Calculated properties

RPBE predicts that rhombohedral nickel sulphide ((0001) biaxial strain, ε$_{∥}$ = +2%, ε$_{⊥}$ = 0) has a density of states N(E) averaged over approximately E$_{F}$ ± 0.2 eV of 0.505 states/eV per atom.
AM05 gives tetragonal NiRh$_{4}$Fe$_{5}$ [No. 83] a density of states N(E) averaged over approximately E$_{F}$ ± 0.2 eV of 1.188 states/eV per atom, a spin polarization near the Fermi level of -80.01 % and a max. atomic spin moment m$_{s}$ of 3.161 Bohr magnetons.
As measured, unstrained TbAs (Fm-3m) has an ordered moment of 7.7 μB (powder, for Tb, neutron diffraction). DFT (r2SCAN) gives TbAs [Fm-3m] (+0.5% uniaxial strain along [110]) a density of states N(E) averaged over approximately E$_{F}$ ± 0.2 eV of 0.058 states/eV per atom, a spin polarization near the Fermi level of 66.25 %, a max. atomic spin moment m$_{s}$ of 5.828 Bohr magnetons, a ΔE vs. the undeformed cell of 0.017 meV atom⁻¹ and an applied uniaxial stress (σ > 0 for tension) of 0.201 GPa.
DFT-PBE predicts that tetragonal ordered CdS$_{0.5}$Te$_{0.5}$ [No. 123] has a density of states N(E) averaged over approximately E$_{F}$ ± 0.2 eV of 0.221 states/eV per atom and an avg. Fermi velocity v$_{F}$ of 4.937 10⁵ m/s.
DFT-PBEsol gives WC-type tantalum(III) nitride (under biaxial strain of +0.5% in the (0001) plane) a density of states N(E) averaged over approximately E$_{F}$ ± 0.2 eV of 0.036 states/eV per atom, a ΔE vs. the undeformed cell of 1.298 meV atom⁻¹ and a mean biaxial stress (tension positive) of 4.064 GPa.
TPSS predicts that AlBNAs [Pmm2] (at 4 GPa) has a density of states N(E) averaged over approximately E$_{F}$ ± 0.2 eV of 0.193 states/eV per atom and an avg. Fermi velocity v$_{F}$ of 8.505 10⁵ m/s.
DFT-PBE gives tetragonal PdPt$_{2}$Co$_{3}$ [No. 123] (+1.6% strain applied along the [110] axis) a density of states N(E) averaged over approximately E$_{F}$ ± 0.2 eV of 1.125 states/eV per atom, a spin polarization near the Fermi level of -68.96 % and a max. atomic spin moment m$_{s}$ of 1.903 Bohr magnetons.
BLYP predicts that tetragonal MoW$_{2}$Ta$_{2}$ [No. 107] (under biaxial strain of +1% in the (001) plane) has a density of states N(E) averaged over approximately E$_{F}$ ± 0.2 eV of 0.536 states/eV per atom.